First-principles data

- C54 TiSi$_2$: r2SCAN near-Fermi-level density of states (DOS, window half-width ≈ 0.2 eV) 0.342 states/eV per atom, Drude ħω_p (rms average over x, y and z) 5.348 eV, direction-averaged ρλ 11.97 10⁻¹⁶ Ω m²; vs expt.: plasma energy 4.2 eV (Drude fit to optical constants)
- B1 LaS, (001) plane strained biaxially by +1%: r2SCAN near-Fermi-level density of states (DOS, window half-width ≈ 0.2 eV) 0.574 states/eV per atom, avg. Fermi velocity v$_F$ 6.991 10⁵ m/s, Drude ħω_p (rms average over x, y and z) 5.730 eV, basal-plane Drude plasma energy ħω_p 5.678 eV, ω$_p$ ∥ c 5.833 eV, direction-averaged ρλ 11.46 10⁻¹⁶ Ω m²